Ni4SiHf3 in Pm / PET-OMat-S (machine-learned potential) / energy of formation: -0.49 eV/atom
melilite-type Ba2CoSi2O7 / PBE+U / volume: 15.7 Å³/atom; vs observed: volume 14.85 Å³/atom (293 K, diffraction)